DFT results

PBE+D3(BJ) predicts that a sheet of Hg2GeO4 (Fddd) (1 layer) has a calculated minimum direct energy gap of 2.819 eV. HSE06@PBE predicts that a (11-20)-oriented film of ordered Mg0.5Zn0.5Se (thickness t ≈ 8 Å) has a calculated minimum direct energy gap of 3.382 eV. DFT-HSE06 gives the rhombohedral ScInO3(10-11) surface (R-3) (13.2 Å slab) a calculated minimum direct energy gap of 4.133 eV. DFT-HSE06 gives a freestanding sheet of monoclinic ordered Sb2Se0.5S0.5Te2 (Pm) (1 ML) a calculated minimum direct energy gap of 1.248 eV. PBE+D3(BJ) gives a freestanding sheet of monoclinic ordered Hf0.75Zr0.25S2 (P2/m) (1 ML) a calculated minimum direct energy gap of 1.152 eV. HSE06@PBE gives In6Se5S (Cm) a calculated minimum direct energy gap of 0.958 eV. DFT-HSE06 predicts that the zincblende MgTe(110) surface (16.1 Å slab) has a calculated minimum direct energy gap of 3.212 eV. As measured, bulk MgTe (F-43m) has a band gap of 3.6 eV. HSE06@PBE predicts that the (001) surface of paratellurite (TeO2) (5.6 Å slab) has a calculated minimum direct energy gap of 2.227 eV. Experiment gives bulk TeO2 (alpha-TeO2 (paratellurite), P41212) a smallest direct gap of 3.79 eV (powder, diffuse reflectance spectroscopy). PBE+D3(BJ) predicts that monoclinic HfSn4S10 (C2/m) has a calculated minimum direct energy gap of 1.031 eV. DFT-HSE06 gives the (10-10) surface of wurtzite InN (P63mc) (12.4 Å film) a calculated minimum direct energy gap of 0.833 eV. When bulk InN (P63mc) is measured, the band gap is 0.69 eV. r²SCAN+D4 gives the tetragonal Cd2ZnS2Se(100) surface (I-4m2) (4.1 Å slab) a calculated minimum direct energy gap of 2.370 eV. HSE06@PBE predicts that the (10-10) surface of wurtzite GaP (P63mc) (10.0 Å film) has a calculated minimum direct energy gap of 2.232 eV. In experiments on GaP (P63mc), the band gap is 2.19 eV (nanostructure, film, 10 K, photoluminescence excitation). HSE06@PBE gives the monoclinic Ga3As2Sb(100) surface (C2) (18.5 Å slab) a calculated minimum direct energy gap of 1.209 eV. DFT-PBEsol predicts that the orthorhombic ordered Mg0.25Zn0.75O(010) surface (Amm2) (7.8 Å slab) (remark: doubtful: the gap is so narrow that the bands may be crossed or inverted) has a calculated minimum direct energy gap of 0.092 eV. Experiment gives Mg0.25Zn0.75O (alloy, wurtzite, P63mc) a band gap of 3.8 eV (film, 300 K, optical absorption). HSE06@PBE gives a freestanding sheet of monoclinic WSSe (Cm) (1 ML) a calculated minimum direct energy gap of 2.231 eV. Experiment gives WSSe (alloy, P63/mmc) an optical gap of 1.77 eV (1 layer, micro-photoluminescence peak). HSE06@PBE gives the tetragonal ZrOSe(100) surface (P4/nmm) (9.1 Å slab) a calculated minimum direct energy gap of 2.017 eV. PBE+D3(BJ) predicts that monoclinic GaTe (C2/m) has a calculated minimum direct energy gap of 0.776 eV. Experiment gives it a band gap of 1.66 eV (monoclinic layered, photoluminescence). WC gives rutile SnO2 (P42/mnm) a calculated minimum direct energy gap of 0.903 eV. In the lab, it shows a band gap of 3.7 eV (rutile, 0 K). HSE06@PBE gives tetragonal BaO2 (I4/mmm) a calculated minimum direct energy gap of 3.946 eV. HSE06@PBE gives the (100) surface of HfSnO4 (Cmmm) (6.8 Å film) a calculated minimum direct energy gap of 3.476 eV. PBE+D3(BJ) predicts that CdI2-type HfSe2 has a calculated minimum direct energy gap of 1.366 eV. Measurements on it find a smallest direct gap of 2.02 eV (1T, reflectivity). DFT-PBEsol predicts that the rhombohedral ordered Sc0.5In0.5N(11-20) surface (R-3m) (9.8 Å slab) has a calculated minimum direct energy gap of 0.458 eV. LAK predicts that WMoO6 (Pmc21) has a calculated minimum direct energy gap of 2.759 eV. DFT-r2SCAN predicts that a freestanding sheet of trigonal PtS2 (P-3m1) (number of layers: 3) has a calculated minimum direct energy gap of 1.252 eV.